Calculated properties

With PBEsol, we obtain for CdGa2SiO6 in P-6m2 a crystal density of 5.365 g cm⁻³, a mean nearest-neighbour (NN) spacing of 1.873 Å, a length of lattice vector a of 3.290 Å, a lattice parameter c of 12.41 Å and an average of the 6 shortest interatomic distances from the Ga site of 2.130 Å. Calculations on CsCl-type CoFe with PBEsol yield a crystal density of 8.694 g cm⁻³, a mean nearest-neighbour (NN) spacing of 2.424 Å, a length of lattice vector a of 2.799 Å and an average of the 12 shortest interatomic distances from the Co site of 2.549 Å. Experimentally, CoFe (Pm-3m) has a density of 8.2 g/cm³ (wairauite) and a = 2.86 Å (wairauite). Calculations on Mo2TiSe6 in P-3m1 with rev-vdW-DF2 yield a crystal density of 6.408 g cm⁻³, a mean nearest-neighbour (NN) spacing of 2.554 Å, a length of lattice vector a of 3.368 Å, a lattice parameter c of 18.82 Å and an average of the 6 shortest interatomic distances from the Mo site of 2.566 Å. Calculations on C6GeSi5 in P3m1, #156 with PBEsol yield a crystal density of 3.722 g cm⁻³, a mean nearest-neighbour (NN) spacing of 1.892 Å, a length of lattice vector a of 3.105 Å, a lattice parameter c of 15.24 Å and an average of the 4 shortest interatomic distances from the Ge site of 1.942 Å. Calculations on zinc chromium oxide (ZnCr2O4) in Fd-3m, #227 (biaxial ε∥ = +1.2%, (001) plane) with PBEsol (remark: not the ground state) yield a crystal density of 5.364 g cm⁻³, a mean nearest-neighbour (NN) spacing of 1.979 Å, a shortest center-to-vertex distance in the Zn coordination polyhedron of 1.979 Å, a d_max from Zn to its first coordination shell of 1.979 Å and an out-of-plane strain ε⊥ for the (001) orientation of -1.355 %. Measurements on unstrained ZnCr2O4 (Fd-3m) find a density of 5.29 g/cm³ (298 K). With PBEsol, we obtain for iron selenide (Fe3Se4) in C2/m, #12 a crystal density of 7.543 g cm⁻³, a mean nearest-neighbour (NN) spacing of 2.342 Å, a length of lattice vector a of 11.78 Å, a b of 3.430 Å, a lattice parameter c of 5.914 Å and a conventional-cell β of 117.0 deg. As measured, it has a density of 6.52 g/cm³ (monoclinic, pseudo NiAs type, powder, 293 K, X-ray density from cell, neutron diffraction) and b = 3.54 Å (diffraction, on the paper's own axes). Calculations on ordered Lu2CTe0.5Se0.5 in R3m, #160 with PBEsol yield a crystal density of 7.921 g cm⁻³, a mean nearest-neighbour (NN) spacing of 2.368 Å, a length of lattice vector a of 3.926 Å, a lattice parameter c of 87.66 Å and a first-shell ⟨d⟩ at the Lu site of 2.304 Å. Calculations on SnCdTiTe4 in R3m with rVV10 yield a crystal density of 6.043 g cm⁻³, a mean nearest-neighbour (NN) spacing of 2.898 Å, a length of lattice vector a of 4.195 Å and an average of the 3 shortest interatomic distances from the Cd site of 2.815 Å. With PBE, we obtain for cobalt aluminum boride (CoAl2B6) in R-3m, #166 (remark: not the ground state) a crystal density of 3.954 g cm⁻³, a mean nearest-neighbour (NN) spacing of 1.929 Å, a length of lattice vector a of 5.177 Å, a lattice parameter c of 9.647 Å and an average of the 12 shortest interatomic distances from the Co site of 2.357 Å. With PBEsol, we obtain for half-Heusler BiCuMg in F-43m, #216 (biaxial ε∥ = +1.5%, (110) plane) a crystal density of 7.616 g cm⁻³, a mean nearest-neighbour (NN) spacing of 2.744 Å, a shortest center-to-vertex distance in the Bi coordination polyhedron of 2.744 Å, a d_max from Bi to its first coordination shell of 2.776 Å and an out-of-plane strain ε⊥ for the (110) orientation of -1.192 %. With PBE, we obtain for titanium zirconium nitride (TiZr2N3) in P-3m1, #164 a crystal density of 6.671 g cm⁻³, a mean nearest-neighbour (NN) spacing of 2.228 Å, a length of lattice vector a of 3.179 Å, a lattice parameter c of 7.748 Å and an average of the 6 shortest interatomic distances from the Ti site of 2.182 Å. With PBE, we obtain for GeS2Sc2Te2 in I-4m2, #119 a crystal density of 4.606 g cm⁻³, a mean nearest-neighbour (NN) spacing of 2.700 Å, a length of lattice vector a of 5.750 Å, a lattice parameter c of 10.51 Å and an average of the 6 shortest interatomic distances from the Sc site of 2.820 Å. Calculations on wurtzite ZnO in P63mc with PBE+D3(BJ) yield a crystal density of 5.599 g cm⁻³, a mean nearest-neighbour (NN) spacing of 1.985 Å, a length of lattice vector a of 3.256 Å, a lattice parameter c of 5.257 Å and a closest interatomic contact involving zinc of 1.985 Å. As measured, it has a density of 5.6 g/cm³ (pigment) and a = 3.25, c = 5.21 Å. With PBE, we obtain for hafnium zirconium carbide (Hf2ZrC3) in Cmcm, #63 a crystal density of 10.54 g cm⁻³, a mean nearest-neighbour (NN) spacing of 2.324 Å, a length of lattice vector a of 4.668 Å, a b of 14.00 Å and a lattice parameter c of 4.668 Å. Calculations on As2GaN3 in P3m1, #156 with PBEsol yield a crystal density of 4.628 g cm⁻³, a mean nearest-neighbour (NN) spacing of 1.938 Å, a length of lattice vector a of 3.075 Å, a lattice parameter c of 22.93 Å and an average of the 4 shortest interatomic distances from the As site of 2.274 Å. Calculations on CdPbS2 in P4/mmm with PBE yield a crystal density of 6.622 g cm⁻³, a mean nearest-neighbour (NN) spacing of 2.883 Å, a length of lattice vector a of 4.085 Å, a lattice parameter c of 5.765 Å and an average of the 6 shortest interatomic distances from the Cd site of 2.887 Å. Calculations on zinc-blende CGe in F-43m, #216 (biaxial ε∥ = +3%, (001) plane) with PBEsol yield a crystal density of 5.697 g cm⁻³, a mean nearest-neighbour (NN) spacing of 2.002 Å, a shortest center-to-vertex distance in the Ge coordination polyhedron of 2.002 Å, a d_max from Ge to its first coordination shell of 2.002 Å and an out-of-plane strain ε⊥ for the (001) orientation of -2.141 %. Calculations on niobium molybdenum oxide (NbMo3O8) in C222, #21 with PBEsol yield a crystal density of 5.524 g cm⁻³, a mean nearest-neighbour (NN) spacing of 2.000 Å, a length of lattice vector a of 5.559 Å, a b of 9.903 Å, a lattice parameter c of 5.556 Å and an average of the 6 shortest interatomic distances from the Mo site of 2.033 Å. With PBE, we obtain for intermetallic WCrAl8 in C2/m, #12 a crystal density of 4.963 g cm⁻³, a mean nearest-neighbour (NN) spacing of 2.663 Å, a length of lattice vector a of 9.252 Å, a b of 3.588 Å, a lattice parameter c of 9.111 Å and a conventional-cell β of 92.20 deg. Calculations on intermetallic CoCu2Al2 in Imm2, #44 with PBE yield a crystal density of 6.269 g cm⁻³, a mean nearest-neighbour (NN) spacing of 2.478 Å, a length of lattice vector a of 2.797 Å, a b of 3.454 Å, a lattice parameter c of 13.16 Å and an average of the 12 shortest interatomic distances from the Cu site of 2.628 Å. With PBEsol, we obtain for lanthanum bismuth aluminum oxide (LaBiAl2O6) in P4/mmm, #123 a crystal density of 7.760 g cm⁻³, a mean nearest-neighbour (NN) spacing of 2.035 Å, a length of lattice vector a of 3.764 Å, a lattice parameter c of 7.518 Å and an average of the 6 shortest interatomic distances from the Al site of 1.881 Å. With LDA, we obtain for NaAg2BiS4 in I-42m a crystal density of 4.879 g cm⁻³, a mean nearest-neighbour (NN) spacing of 2.494 Å, a length of lattice vector a of 6.129 Å and an average of the 4 shortest interatomic distances from the Bi site of 2.508 Å. Calculations on CN5Zr6 in C2/m, #12 with PBEsol yield a crystal density of 7.275 g cm⁻³, a mean nearest-neighbour (NN) spacing of 2.276 Å, a length of lattice vector a of 5.601 Å, a b of 9.707 Å, a lattice parameter c of 5.607 Å and a conventional-cell β of 109.5 deg. Calculations on yttrium gallium nitride (YGaN2) in I41/amd, #141 with PBE yield a crystal density of 6.104 g cm⁻³, a mean nearest-neighbour (NN) spacing of 2.059 Å, a length of lattice vector a of 4.872 Å, a lattice parameter c of 8.558 Å and an average of the 6 shortest interatomic distances from the Ga site of 2.287 Å.